We ran LDA on TlScO3 [Ibca] (compare: mixture) and found that its DFT-LDA atomic volume is 12.91 Å³/atom and its E_f (LDA) is -2.367 eV per atom. When Ta4CN3 [P63/mmc] (compare: mixture) is calculated with LDA, the DFT-LDA atomic volume is 10.50 Å³/atom and the E_f (LDA) is -1.308 eV per atom. When Ti5NaO4 [P-3m1] (compare: mixture) is calculated with LDA, the DFT-LDA atomic volume is 10.90 Å³/atom and the E_f (LDA) is -2.360 eV per atom. We ran LDA on Al3Pa [Pm-3m] (compare: structure) and found that its DFT-LDA atomic volume is 19.08 Å³/atom and its E_f (LDA) is -0.209 eV per atom. We ran LDA on Ga2NiY [Cmcm] (compare: structure) and found that its DFT-LDA atomic volume is 16.15 Å³/atom and its E_f (LDA) is -0.725 eV per atom. Experiment gives it a volume of 17.18 Å³/atom (diffraction). We ran LDA on AlNiAgBr6 [R3] (compare: mixture) and found that its DFT-LDA atomic volume is 23.55 Å³/atom, its E_f (LDA) is -0.638 eV per atom and its highest LDA on-site magnetic moment is 1.29 Bohr magnetons. When AgLa6Sb5 [C2/m] (compare: mixture) is calculated with LDA, the DFT-LDA atomic volume is 32.28 Å³/atom and the E_f (LDA) is -1.034 eV per atom.